Simulation summary

C14 Laves phase YRe2(10-10) surface was studied in r²SCAN+rVV10, where its work function equals 3.25 eV. Within r2SCAN meta-GGA, tetragonal LaFeSi(001) surface [P4/nmm] is found to have a work function of 2.14 eV. Experimentally, LaFeSi (P4/nmm) has a work function of 3.2 eV (powder). Within r2SCAN meta-GGA, the (11-20) surface of Fe3Co2 [R-3m] is found to have a work function of 4.91 eV. Within r2SCAN meta-GGA, tetragonal Ba2MoO4(001) surface [I4/mmm] is found to have a work function of 1.05 eV. The (103) surface of Fe2Co [I4/mmm] was studied in r2SCAN meta-GGA, where its work function equals 4.91 eV. tetragonal Sm5Ir3(321) surface [P4/ncc] was studied in r2SCAN meta-GGA, where its work function equals 3.03 eV. Within r²SCAN+rVV10, the (211) surface of Eu3InO [Pm-3m] is found to have a work function of 2.60 eV. Within r²SCAN+rVV10, hexagonal Ta3AsTe3(10-10) surface [P6_3/m] is found to have a work function of 4.78 eV. tetragonal Y2MgNi2(310) surface [P4/mbm] (without spin polarization) was studied in r2SCAN meta-GGA, where its work function equals 3.39 eV. Within r2SCAN meta-GGA, the (10-14) surface of Ni2PdSi4 [R-3m] (no spin) is found to have a work function of 4.81 eV. Within r2SCAN meta-GGA, trigonal Co2Ga2Ge(10-10) surface [P-3m1] (without spin polarization) is found to have a work function of 4.68 eV. orthorhombic Rh3B(021) surface [Pnma] was studied in r2SCAN meta-GGA, where its work function equals 5.03 eV. Within r2SCAN meta-GGA, orthorhombic TaFe2B2(120) surface [Pmc2_1] is found to have a work function of 4.80 eV. tetragonal NbAuAl2(111) surface [P4/mmm] was studied in r2SCAN meta-GGA, where its work function equals 4.62 eV. Within r2SCAN meta-GGA, tetragonal MgNiIn4(103) surface [I4/mcm] (without spin polarization) is found to have a work function of 4.05 eV. Within r2SCAN meta-GGA, the (11-1) surface of Ce2NiRu [P21/c] (no spin) is found to have a work function of 2.73 eV. trigonal Ti3MoAl2(02-21) surface [P-3m1] was studied in r2SCAN meta-GGA, where its work function equals 3.77 eV. B2 ScIr(100) surface [Pm-3m] was studied in r²SCAN+rVV10, where its work function equals 3.72 eV. Within r2SCAN meta-GGA, the (11-20) facet of keithconnite (Pd20Te7) is found to have a work function of 4.63 eV. Within r2SCAN meta-GGA, rhombohedral Zr3Pt4(14-50) surface [R-3] is found to have a work function of 4.07 eV. Within r2SCAN meta-GGA, the (121) surface of La3Cu4Sn4 [Immm] is found to have a work function of 3.57 eV. The (101) surface of Ni4Ir [I4/m] was studied in r2SCAN meta-GGA, where its work function equals 4.60 eV. The (103) surface of PrNi2Si2 [I4/mmm] (no spin) was studied in r2SCAN meta-GGA, where its work function equals 3.83 eV. Within r²SCAN+rVV10, orthorhombic Ba3Au4Sb4(011) surface [Immm] is found to have a work function of 2.62 eV. Within r2SCAN meta-GGA, the (102) surface of Ni4FeS4 [I-42m] is found to have a work function of 5.16 eV. Within r2SCAN meta-GGA, tetragonal MgGaAl(116) surface [I4_1/amd] is found to have a work function of 3.80 eV. The (100) surface of Hf2Ni4Cu3 [C2/m] (no spin) was studied in r2SCAN meta-GGA, where its work function equals 4.10 eV. Within r2SCAN meta-GGA, B2 ScPt(111) surface [Pm-3m] is found to have a work function of 3.55 eV. rhombohedral CuSiPSe(11-20) surface [R3m] was studied in RPBE, where its work function equals 4.74 eV. Within r2SCAN meta-GGA, tetragonal Rh2ZrGa(100) surface [I4/mmm] is found to have a work function of 4.07 eV. orthorhombic HfTiRe(103) surface [Imma] was studied in r2SCAN meta-GGA, where its work function equals 3.83 eV. hexagonal RaMo3Te3(10-10) surface [P6_3/m] was studied in r²SCAN+rVV10, where its work function equals 2.67 eV.